Simulation summary

tetragonal CuNi3 (space group I4/mmm), P = 6 GPa
functional: BLYP
net moment: 0.37 μB/atom

cubic PtSe (space group Fm-3m)
functional: HSE03
calculated band gap: 0.00 eV

trigonal Mg2ZnO3 (space group P-3m1), uniaxial strain ε = -1% along [0001]
functional: HSE06@PBE
calculated smallest direct gap: 5.167 eV

elpasolite Rb2KFeF6
functional: MS2
largest spin moment on one atom: 4.227 μB

rhombohedral ordered AlP0.6As0.4 (space group R3m), uniaxial strain ε = -1% along [0001]
functional: MACE-MPA-0 (machine-learned potential)
energy relative to the unstrained cell: 0.947 meV/atom
uniaxial stress, positive in tension: -1.393 GPa

tetragonal Co2NiSi6 (space group I4/mmm)
functional: DFT-LDA
volume: 12.3 Å³/atom

tetragonal Li2MgNb2O7 (space group I4/mmm)
functional: WC
calculated smallest direct gap: 1.994 eV

orthorhombic MnTe (space group Cmcm), uniaxial strain ε = +2.4% along [010]
functional: MACE-MPA-0 (machine-learned potential)
remark: doubtful: it relaxed to a cell whose proportions differ from the given one's by over 8%
energy relative to the unstrained cell: 1.834 meV/atom
uniaxial stress, positive in tension: 1.013 GPa

Mg2AsF (space group R3m)
functional: PET-MAD-S 1.6 (machine-learned potential)
lowest optical phonon at the zone centre (negative if imaginary): -155.4 cm⁻¹

monoclinic PtIr3GeSi3 (space group Pm), uniaxial strain ε = +0.8% along [010]
functional: WC
density of states within about 0.2 eV of the Fermi level: 0.271 states/eV per atom

monoclinic PdTi3Ge2Si2 (space group Pm)
functional: DFT (PBE)
density: 5.778 g/cm³
mean distance to the nearest neighbour: 2.572 Å
lattice constant a: 6.081 Å
lattice constant b: 3.023 Å
lattice constant c: 7.059 Å
β of the conventional cell: 90.66 °

monoclinic ordered Ge2.5Si0.5N4 (space group Pm), uniaxial strain ε = -1% along [010]
functional: DFT (PBEsol)
volume: 12.0 Å³/atom

cubic TaPd5 (space group F-43m)
functional: MACE-MPA-0 (machine-learned potential)
remark: without LO-TO splitting
top optical phonon: 335 cm-1

Ga4Al3P7 (space group R3m)
functional: DFT (PBEsol)
energy of formation: -0.48 eV/atom

ZnTe2O5 (space group Pbcn)
functional: DFT (PBEsol)
energy of formation: -1.16 eV/atom

Si5Ge4Sn (space group R3m)
functional: PET-OMAD-S (machine-learned potential)
energy of formation: 0.05 eV/atom

monoclinic RuFeTe4 (space group P2/m), uniaxial strain ε = +2% along [010]
functional: DFT-LDA
remark: without LO-TO splitting
top optical phonon: 280 cm-1

face-centered cubic Zr
functional: LDA (VWN)
remark: doubtful: it includes the strain energy of another functional's geometry
energy relative to the P6/mmm structure: 47.38 meV/atom

orthorhombic Fe3Co2Ni7 (space group Amm2)
functional: DFT-LDA
calculated band gap: 0.00 eV

β-Si3N4 (space group P6_3/m), P = 5 GPa
functional: SevenNet-l3i5 (machine-learned potential)
volume: 10.4 Å³/atom
observed: Si3N4 (P63/m) at ambient pressure: volume 10.39 Å³/atom (150 K, diffraction)

orthorhombic AlSb (space group Cmcm), uniaxial strain ε = -1.5% along [010]
functional: PET-OMat-S (machine-learned potential)
energy relative to the unstrained cell: 0.859 meV/atom
uniaxial stress, positive in tension: -0.801 GPa

trigonal WHfS3Te (space group P3m1)
functional: r2SCAN+D3(BJ)
density of states within about 0.2 eV of the Fermi level: 0.402 states/eV per atom

LiAlO2 (space group P4mm)
functional: rev-vdW-DF2
volume: 12.9 Å³/atom
observed: LiAlO2 (P41212): volume 10.43 Å³/atom (345 K, diffraction)

orthorhombic ordered AlP0.4As0.4Sb0.2 (space group Imm2)
functional: DFT-LDA
calculated smallest direct gap: 0.935 eV